| compound | symmetry | system | functional | remark | result | observed |
|---|---|---|---|---|---|---|
| (031)-oriented Ca3Pd surface | #62 | - | DFT-r2SCAN | - | workfunction 2.8 eV | - |
| SrPbAl4O8 | #6 | temperature: 300 | Boltzmann equation in PET-MAD, on a structure that the potential relaxed and DFT didn't | - | directionally averaged lattice contribution to the thermal conductivity at 300 K (MLFF + BTE) 1.88 W m-1 K-1; highest principal lattice thermal conductivity at 300 K from the Peierls–Boltzmann equation with a machine-learned force field 2.10 W m-1 K-1; phonon thermal conductivity κph in the direction where it is lowest, from the Boltzmann equation with an ML potential at 300 K 1.58 W m-1 K-1; ratio of maximum to minimum directional lattice thermal conductivity at 300 K from the Boltzmann transport equation with a machine learning interatomic potential 1.33; directionally averaged lattice thermal conductivity κL of the isotopically pure crystal at 300 K from the phonon BTE with an ML potential 1.88 W m-1 K-1; average fractional linewidth Γ/ω at T = 300 K from the phonon BTE with an ML potential 3.08 % | - |
| Cd2SeS | I-42d | - | DFT-r2SCAN | - | volume 27 Å³ per atom | - |
| Zn5Ni2O9 | #142 | - | r2SCAN+U | - | E_form -1.3 eV per atom | - |
| MnPd3 | #194 | - | DFT-r2SCAN | - | total magnetic moment per atom 1.3 μB/atom | - |
| NaGaSb4 | #62 | temperature: 600, bands: hse06, carriers: electrons, doping: 19 | strained cells' levels (r2SCAN, without spin-orbit coupling) | - | electron deformation potential 2.8 eV | - |
| Cs3NbTe4 | #62 | temperature: 300 | Boltzmann equation in r2SCAN+rVV10 | - | average κ_lat (r2SCAN+vdW, 300 K) 0.18 W m-1 K-1; lowest directional κL at 300 K (r2SCAN, phonon BTE) 0.17 W m-1 K-1; max-to-min anisotropy ratio of the phonon thermal conductivity at 300 K from r²SCAN BTE calculations 1.10; ⟨Γ/ω⟩ (phonon BTE, r2SCAN, 300 K) 6.90 %; fraction of the phonon thermal conductivity carried by interband tunneling at 300 K (r2SCAN BTE) 59.07 % | - |
| silica (SiO2) | #72 | - | DFT-HSE06 | - | calculated band gap Eg 7.7 eV | SiO2 (phase not stated): band gap = 9.0 eV (indirect) |
| MnIrO4 | #65 | u: 3.0, double counting: following, bands: r2scan, kelvin: 600 | r2SCAN+DMFT at 600 K with U = 3 eV | with mostly assumed scattering | S²σ (paramagnetic, DMFT, T = 600 K) 0.0 μW/(cm K²); κe(600 K) from paramagnetic DMFT 6.3 W m-1 K-1 | - |
| CuGe2P3 | Imm2 | - | DFT-HSE06 | - | E_form -0.1 eV per atom | - |
| ZnMn2WN4 | #82 | - | DFT-HSE06 | - | maximum local magnetic moment 3.98 μB; magnetization 0.00 T; energy advantage of parallel spin alignment over the best alternative arrangement -174 meV per magnetic atom | - |
| KNaCl2 | #166 | - | r2SCAN+rVV10 | - | volume 26 Å³ per atom | - |
| (100)-oriented Sb2O(SO4)2 surface | #5 | - | DFT-PBEsol | - | surface energy 0.2 J m-2 | - |
| TlYS2 | #166 | - | r2SCAN+rVV10 | - | total magnetic moment per atom 0.0 μB/atom | - |
| tetragonal dimanganese boride | - | - | DFT-r2SCAN | - | rigidity modulus 175 GPa; E-modulus 414 GPa | - |
| InSnAsSe | #156 | - | r2SCAN+rVV10 | - | total magnetic moment per atom 0.0 μB/atom | - |
| (10-2)-oriented Cs4Te3S3 surface | #4 | - | r2SCAN+rVV10 | - | surface energy 0.3 J m-2 | - |
| Li2Rh | I4/mcm | - | DFT-r2SCAN | - | volume 16 Å³ per atom | - |
| (103)-oriented SmReCo surface | #74 | - | DFT-r2SCAN | - | surface energy 1.8 J m-2 | - |
| zinc oxide (ZnO) | - | - | strained cells' stresses (r2SCAN) | - | longitudinal elastic stiffness given to AMSET 206 GPa | - |
| HfTiTa2Al3 | #187 | - | r2SCAN, at 300 K with vibrations | - | r2SCAN volume at 300 K including vibrational effects 17.31 Å³ per atom | - |
| (321)-oriented Li4Be3B3 surface | #229 | - | DFT-r2SCAN | - | surface energy 0.6 J m-2 | - |
| Ti2InB2 | #187 | - | DFT-r2SCAN | - | density 5.98 g/cm3; decomposition energy (negative if stable) -24 meV per atom; cohesive energy of the solid 5.63 eV per atom; Fermi-level density of states 0.27 per eV per atom | - |
| Mn4SbTe4 | #82 | - | DFT-r2SCAN | - | volume 32 Å³ per atom | - |
| γ-ZrNiH3 | - | - | G0W0 from r2SCAN | - | hot-electron lifetime at 2 eV (G0W0) 6.2 fs; inelastic mean free path (IMFP) of 2 eV electrons from G₀W₀ 2.4 nm; inelastic mean free path (IMFP) of 5 eV electrons from G₀W₀ 0.6 nm; G0W0 quasiparticle lifetime of holes 2 eV below the Fermi level 3.6 fs; hole λ_inel (2 eV, G₀W₀) 0.5 nm | - |
| barium orthosilicate (Ba2SiO4) | #198 | - | r2SCAN0 | without LO-TO splitting | ω_max(Γ) 986 cm^-1 | Ba2SiO4 (Pnma): highest zone-centre phonon = 910 cm⁻¹ (powder, Raman) |
| ThPo7O16 | Fm-3m | - | DFT-r2SCAN | - | volume 14 Å³ per atom | - |
| RbCaI3 | #62 | - | r2SCAN+rVV10 | - | calculated band gap Eg 3.9 eV | - |
| Cs2Co3CuAs4 | #21 | - | DFT-r2SCAN | - | calculated band gap Eg 0.0 eV | - |
| Cd2SbAs3 | #5 | gap: G0W0, wavelength: 365, period: 100, width: 30, height: 150 | r2SCAN+rVV10 with the gap of G0W0 from r2SCAN, with independent particles | - | film refractive index at 365 nm 3.62; extinction coefficient κ of the film at a wavelength of 365 nm 3.05 | - |
| Mo2O | #141 | - | DFT-r2SCAN | - | density 9.41 g/cm3; decomposition energy (negative if stable) 514 meV per atom; Fermi-level density of states 0.62 per eV per atom | - |
| Pt2HfS4 | #88 | - | r2SCAN+rVV10 | - | rigidity modulus 46 GPa; E-modulus 125 GPa | - |